{"formula": "RbO2", "sg": "I4/mmm", "xc": "DFT-PBEsol", "remark": "doubtful", "phonon contribution to the basal-plane electrical resistivity at 300 K [μΩ-cm]": 147.1, "phonon resistivity ρ_ph parallel to c at T = 300 K [μΩ-cm]": 36.12, "electron-phonon coupling strength λ": 0.261, "conduction-electron mean free path at 300 K [nm]": 2.320}
{"formula": "Ca2ZnN2", "sg": "I4/mmm", "xc": "DFT-PBEsol", "harmonic average of the effective mass of holes over crystal directions [m_e]": 0.766, "G_H [GPa]": 48.14, "Hill-averaged Young's modulus [GPa]": 122.2, "elastic stiffness c11 [GPa]": 161.2, "elastic stiffness c12 [GPa]": 35.73}
{"formula": "antifluorite dimagnesium stannide", "experimental value": "volume = 25.80 Å³/atom (diffraction)", "xc": "DFT (LDA)", "volume [Å³ per atom]": 24.6}
{"formula": "B2 YZn", "case": "ε = +3% along [001], all other strain components zero", "xc": "MACE-MPA-0 (machine-learned potential)", "total energy per atom referenced to zero strain [meV per atom]": 5.217, "uniaxial stress (tension positive) [GPa]": 2.340}
{"formula": "TaTiC", "sg": "P3m1", "xc": "DFT-r2SCAN", "heat of formation [eV/atom]": -0.72}
{"formula": "K2Se", "sg": "Fm-3m", "case": "on the lattice of K2Te", "xc": "GW (G0W0 from PBE)", "calculated E_g^dir [eV]": 3.295}
{"formula": "B2 MgAg", "sg": "Pm-3m", "case": "at 5 GPa", "xc": "DFT-r2SCAN", "density of states within about 0.2 eV of the Fermi energy [states/eV per atom]": 0.255, "average Fermi velocity [10⁵ m/s]": 13.38}
{"formula": "LaIn3", "sg": "Pm-3m", "experimental value": "formation enthalpy = -209 kJ/mol (AuCu3 type, 298 K, calorimetry)", "xc": "DFT (LDA)", "heat of formation [eV/atom]": -0.55}
{"formula": "FeAs2", "sg": "Pnnm", "experimental value": "volume = 15.24 Å³/atom (diffraction)", "xc": "LAK", "volume [Å³ per atom]": 15.7}
{"formula": "Mg2AgAu", "sg": "P4/mmm", "xc": "vdW-DF-C09", "remark": "doubtful: the cell and its end members may not have kept one structure", "energy relative to the composition-weighted average of MgAg and MgAu in their Pm-3m forms [meV per atom]": -3.216}
{"formula": "MgZnO2", "sg": "R-3m", "case": "+1.6% uniaxial strain along [1-100], other dimensions held", "xc": "DFT (LDA)", "total energy per atom referenced to zero strain [meV per atom]": 2.539, "uniaxial stress (tension positive) [GPa]": 5.413}
{"formula": "YZrB4", "sg": "Pmmm", "xc": "DFT-PBE", "calculated E_g [eV]": 0.00}
{"formula": "Ru2GeTi", "sg": "P4/mmm", "xc": "DFT-r2SCAN", "electrical resistivity at 300 K [μΩ-cm]": 26.7}
{"formula": "Ga2AlP2N", "sg": "I-4m2", "xc": "HSE06@PBE", "calculated E_g [eV]": 1.47}
{"formula": "VTiC", "sg": "R3m", "xc": "DFT-PBEsol", "elastic stiffness c13 [GPa]": 122.2, "elastic stiffness c33 [GPa]": 260.6, "elastic stiffness c44 [GPa]": 20.12, "ħω_p (directional average) [eV]": 4.298, "bare in-plane plasma frequency ω_p,ab [eV]": 4.155, "Drude plasma energy ħω_p along the c axis [eV]": 4.570}
{"formula": "marcasite FeS2", "sg": "Pnnm", "case": "+3% uniaxial strain along [001]", "experimental value": "unstrained FeS2 (pyrite, Pa-3): thermal conductivity = 38.9 W/(m K) (single crystal, 295 K)", "xc": "DFT-PBEsol", "lowest zone-center optical phonon frequency (negative if imaginary) [cm-1]": 207.1, "directionally averaged lattice thermal conductivity κ_L at 300 K [W/m-K]": 57.88, "mean phonon thermal conductivity κ_ph at 300 K, excluding phonon-isotope scattering [W/m-K]": 62.60}